layered hexagonal (held flat) ZnO with Mg on 66.7% of the cation sites (clamped to the wurtzite phase's (0001) plane at -1% biaxial strain, one quasi-random Mg32Zn16O48 cell) was studied in GGA-PBEsol (remark: not checked against measurements), where its cell length a equals 3.234 Å and its unit-cell edge c equals 4.585 Å. Within RPBE, NiAs-type RhTe is found to have a cell length a of 4.0894 Å and a unit-cell edge length c of 5.7401 Å. In experiments on it, a = 3.987, c = 5.661 Å (NiAs type, 298 K). wurtzite-type Al$_{0.75}$Sc$_{0.25}$N with calcium substituted on 4.17% and hafnium on 4.17% of the cation sites (fully relaxed Al$_{32}$Sc$_{12}$Hf$_{2}$Ca$_{2}$N$_{48}$ supercell, one special quasi-random structure) was studied in LDA (remark: not checked against measurements), where its cell length a equals 3.253 Å and its unit-cell edge c equals 4.955 Å. Within GGA-PBEsol, HfO$_{2}$:Si (Pca2₁, Si on 6.25% of cation sites) ((111) film, -2% epitaxial strain, one Hf$_{30}$Si$_{2}$O$_{64}$ SQS supercell) (remark: not checked against measurements) is found to have a cell length a of 5.237 Å, a lattice parameter b of 4.947 Å and a unit-cell edge c of 4.985 Å. the polar Pca2₁ phase of HfO$_{2}$ with 6.25 cat.% Y and compensating vacancies on 1.56% of O sites ((111) film, -1% epitaxial strain, one Hf$_{30}$Y$_{2}$O$_{63}$ SQS supercell) was studied in LDA (remark: not checked against measurements), where its cell length a equals 5.167 Å, its lattice parameter b equals 4.975 Å and its unit-cell edge c equals 5.019 Å. Within GGA-PBEsol, h-BN-like bulk AlN (layers kept flat) with 8.33 cat.% In filling consecutive basal planes one at a time (unstrained Al$_{44}$In$_{4}$N$_{48}$ supercell) (remark: not checked against measurements) is found to have a cell length a of 3.337 Å and a unit-cell edge c of 4.239 Å. Within GGA-PBEsol, polar orthorhombic (space group No. 29, Pca2_1) HfO$_{2}$ containing Mo on 12.5% of cation sites and compensating cation-site vacancies on 6.25% of cation sites (fully relaxed Hf$_{26}$Mo$_{4}$O$_{64}$ supercell, one special quasi-random structure) (remark: not checked against measurements) is found to have a cell length a of 5.257 Å, a lattice parameter b of 4.998 Å and a unit-cell edge c of 5.050 Å. a rutile cell of 12 TiO$_{2}$ formula units with 1 Ti replaced with Ba and 1 O atom removed (most stable of the configurations tested, unstressed P1 structure, axes as in ideal rutile with a ≤ b) was studied in r²SCAN+rVV10 (remark: not checked against measurements; the rutile cell is probably only metastable; the rutile cell is partly reconstructed; the rutile cell can't hold a distortion that may lower it), where its a-axis length equals 4.638 Å, its b equals 4.730 Å, its cell parameter along the c axis equals 2.958 Å, its formula unit volume V$_{fu}$ equals 32.40 Å³ and its maximum deviation of the cell angles from 90° equals 2.8 °. YCoC$_{2}$ in Amm2 (c > b > a) was studied in RPBE, where its cell length a equals 3.619 Å, its b equals 4.528 Å and its unit-cell edge length c equals 6.019 Å. Experimentally, YCoC2 (Amm2) has a = 3.54, b = 4.52, c = 6.03 Å (on the paper's own axes). wurtzite-type GaN with magnesium substituted on 8.33% and zirconium on 8.33% of the cation sites ((0001) film, +2% epitaxial strain, one Ga$_{40}$Mg$_{4}$Zr$_{4}$N$_{48}$ SQS supercell) was studied in LDA (remark: not checked against measurements), where its cell length a equals 3.271 Å and its unit-cell edge c equals 5.085 Å. Within r²SCAN, wurtzite-type AlN with zinc substituted on 16.7% and zirconium on 16.7% of the cation sites ((0001) film, +2% epitaxial strain, one Al$_{32}$Zn$_{8}$Zr$_{8}$N$_{48}$ SQS supercell) (remark: not checked against measurements) is found to have a cell length a of 3.290 Å and a unit-cell edge c of 4.976 Å. anatase-phase TiO$_{2}$ in which 1 B and 1 Ta replace Ti atoms in a cell of 8 formula units (stress-free P1 structure, lowest-energy arrangement identified, parent anatase axes, a ≤ b) was studied in GGA-PBEsol (remark: not checked against measurements), where its a-axis length equals 3.790 Å, its b equals 3.797 Å, its cell parameter along the c axis equals 9.535 Å, its formula unit volume V$_{fu}$ equals 34.29 Å³ and its maximum deviation of the cell angles from 90° equals 1.7 °.